First-principles data

- Li2AlGaI8 (C2, monoclinic), +1.5% uniaxial strain along [001], other dimensions held: r²SCAN (remark: without LO-TO splitting) highest Γ-point phonon frequency 339 cm-1
- LaPtTe (P-6m2, hexagonal): rev-vdW-DF2 ΔEf -1.03 eV atom⁻¹
- N2Se3O (Cc, monoclinic): r²SCAN+rVV10 (remark: doubtful) average electron effective mass 2.85 m_0
- Hf2AlN MAX phase: GGA-PBEsol density of states within about 0.2 eV of the Fermi energy 0.344 states/eV per atom, shear modulus (VRH average) 115.0 GPa, isotropic Young's modulus in the Voigt–Reuss–Hill (VRH) scheme 279.6 GPa, C11 314.1 GPa, C12 82.64 GPa, C13 102.4 GPa
- Ru2Al3 (P-3m1, trigonal): GGA-PBEsol atomic volume 15.2 A^3/atom
- Mg2Y2Ag3Au (I4mm, tetragonal): r²SCAN atomic volume 20.9 A^3/atom
- PbSiC (Imm2): r²SCAN ΔEf 0.92 eV atom⁻¹
- indium digermanate (P21/c, monoclinic): r²SCAN+D3(BJ) atomic volume 12.7 A^3/atom [measured: In2Ge2O7 (C2/m): volume 12.73 Å³/atom (300 K, diffraction)]